Calculated properties

rev-vdW-DF2 gives Hg2MnTcF12 (space group C2/m, no. 12) (remark: doubtful: the cell isn't fully relaxed) a formation energy from the elements of -1.9 eV/atom.
SevenNet-0 (machine-learned potential) gives MgCd2S2Te (space group Cm, no. 8) a bulk modulus B0 of 44 GPa.
PET-MAD-S 1.6 (machine-learned potential) predicts that Ti4C2SbP (space group P-6m2) has a lowest optical phonon frequency at Γ (imaginary shown as negative) of 88.17 cm⁻¹.
DFT (r2SCAN) predicts that the (111) surface of Zr2Ir6B (space group Fm-3m, no. 225) (18.6-Å-thick slab) has a calculated band-gap energy of 0.0 eV.
hybrid DFT (HSE06) predicts that the Ni_Au defect in Au2Cu (space group I4/mmm, no. 139) (site fraction 1/18) (remark: doubtful: the cells may differ in a second way, such as a distortion that only some of them made, so their differences needn't come from the stated change) has a DOS within ~0.4 eV of EF of 0.217 states/eV per atom.
hybrid DFT (HSE06) predicts that the (001) surface of AgNO3 (space group P21212, no. 18) (15.3-Å-thick slab) has a calculated direct gap Eg,dir of 4.050 eV.
DFT (r2SCAN) gives the (110) surface of VRhNiZn (space group P4mm, no. 99) (7.7-Å-thick slab) a surface energy of 2.1 J m-2.
MS0 gives the Sn_Rh defect in KRhTe2 (space group R3m, no. 160) (site fraction 1/7) a calculated largest Eg near the Fermi energy of 0.418 eV and a calculated energy gap between occupied and unoccupied states of 0.058 eV.
DFT (r2SCAN) predicts that Hf substituting for Sc (site 2 of 3) in Sc8C5 (space group C2/m) (1 in 16) has a length of lattice vector a of 11.11 Å, a unit-cell edge length b of 6.599 Å, a unit-cell parameter c of 7.938 Å, a mean distance between the dopant and its 3 nearest neighbours of 2.155 Å and a per-atom volume change ΔV/V0 of -0.429 %.
DFT (r2SCAN) gives SrMg6Sn2 (space group P4/mmm, no. 123) a length of lattice vector a of 4.640 Å and a unit-cell parameter c of 10.77 Å.
WC predicts that the (100) surface of NbMo (space group P4/nmm) (4.5 Å film) has a DOS within ~0.2 eV of EF of 1.099 states/eV per atom.
BEEF-vdW predicts that the neutral V_Sc defect in Sc2AsTe (space group P63/mmc, no. 194) (32-atom host supercell, chemical potentials taken from the elemental phases) (remark: doubtful: it includes the strain energy of another functional's geometry) has an energy of formation of 2.2 eV.
BLYP gives body-centered cubic Ta a volume of 19 A^3/atom. Experimentally, it has a volume of 18.06 Å³/atom (diffraction).
hybrid DFT (HSE06) gives the C_N defect (site 2 of 8) in ordered In0.25Al0.75N (space group Pm, no. 6) (site fraction 1/16) a calculated largest Eg near the Fermi energy of 1.788 eV, a calculated energy gap between occupied and unoccupied states of 1.230 eV, a total magnetic moment per cell of 1 Bohr magnetons and a maximum local spin moment of 0.463 Bohr magnetons.
hybrid DFT (HSE06) predicts that the neutral Ti_Ca defect in Ca6TiO8 (space group Fm-3m, no. 225) (cell size N_atoms = 30) has a calculated energy gap between occupied and unoccupied states of 0.824 eV, a total magnetic moment per cell of 2 Bohr magnetons and a maximum local spin moment of 0.919 Bohr magnetons.
hybrid DFT (HSE06) gives P substituting for Te (4-fold site) in Pt4AgTe8 (space group I-4m2) (1 in 16) (remark: doubtful: it includes the strain energy of another functional's geometry) an energy of substitution of 0.2 eV.
MACE-MPA-0 (machine-learned potential) gives Nb4Co3Ir (space group Pm) a volume of 15 A^3/atom.
TASK gives TiTa2V3C3 (space group P3m1) a DOS within ~0.4 eV of EF of 0.485 states/eV per atom.
r2SCAN+SOC predicts that the Si_Cu defect in L10 AuCu (site fraction 1/16) has a DOS within ~0.4 eV of EF of 0.298 states/eV per atom.
DFT (LDA) predicts that LaNi4B (space group P-31m) has a DOS within ~0.4 eV of EF of 0.573 states/eV per atom.
DFT (r2SCAN) gives the Si_As defect in ordered YAs0.25Sb0.75 (space group Cmmm, no. 65) (site fraction 1/4) a length of lattice vector a of 8.672 Å, a unit-cell edge length b of 12.24 Å, a unit-cell parameter c of 4.316 Å, a mean distance between the dopant and its 6 nearest neighbours of 2.964 Å and a per-atom volume change ΔV/V0 of 0.115 %.
DFT (r2SCAN) gives the (10-10) surface of SrAl (space group P63/mmc) (11.6 Å film) a vacuum work function of 2.7 eV.
HSE12s predicts that the Ga_B defect in V5BGe3 (space group P63/mcm, no. 193) (site fraction 1/4) has a DOS within ~0.4 eV of EF of 0.454 states/eV per atom.
hybrid DFT (HSE06) predicts that the Zr_Ti defect (next to 6 V) in Ti5V7 (space group P-3m1, no. 164) (site fraction 1/15) (remark: doubtful: the cells may differ in a second way, such as a distortion that only some of them made, so their differences needn't come from the stated change) has an energy of substitution of 0.0 eV.
PET-MAD-S 1.6 (machine-learned potential) gives Cu3AsS4 (space group Fmm2, no. 42) a volume of 18 A^3/atom. Measurements on Cu3AsS4 (Pmn21) find a volume of 18.27 Å³/atom (diffraction).
SevenNet-0 (machine-learned potential) gives SrNiSnSi (space group Pm) a volume of 22 A^3/atom.
MS-B86bl gives the (110) surface of MoFe4 (space group I4/m, no. 87) (18.0-Å-thick slab) (remark: doubtful) a vacuum work function of 3.8 eV.
r2SCAN+rVV10 predicts that La2NiAl4Ge2 (space group I4/mmm, no. 139) has a formation energy from the elements of -0.7 eV/atom.
GW (G₀W₀@r2SCAN) gives Mg2Cd3Zn3O8 (space group Pm) a calculated largest Eg near the Fermi energy of 1.765 eV and a calculated energy gap between occupied and unoccupied states of 1.765 eV.
DFT (PBEsol) predicts that IrPtNi3Al5 (space group P4mm, no. 99) has a lowest optical phonon frequency at Γ (imaginary shown as negative) of 63.41 cm⁻¹.
optB86b-vdW gives a neutral Ag-on-Au antisite in AuAgS4 (space group P2/c) (24-atom cell, from the pure elements) (remark: doubtful: it includes the strain energy of another functional's geometry) an energy of formation of 0.3 eV.
r2SCAN+rVV10 gives Ta2Ru3Co3 (space group P-4m2) a DOS within ~0.4 eV of EF of 1.004 states/eV per atom.